First-principles data

| formula | symmetry | functional | result | observed |
|---|---|---|---|---|
| Sr3Lu2O2F8 | I4/mmm | HSE | calculated smallest valence-to-conduction band separation at the same k-point 6.16 eV | - |
| lithium iron chromium oxide (LiFe<sub>2</sub>Cr<sub>3</sub>O<sub>8</sub>) | R-3m | r²SCAN | formation energy per atom -2.19 eV/atom | - |
| Li2BeS2 | Fdd2 | r2SCANh | magnetic moment 0.00 μ_B/atom | - |
| Cs4Mg3F10 | I4/mmm | r²SCAN | V/N 16.2 Å³/atom | Cs4Mg3F10 (Cmce): volume = 17.97 Å³/atom (293 K, diffraction) |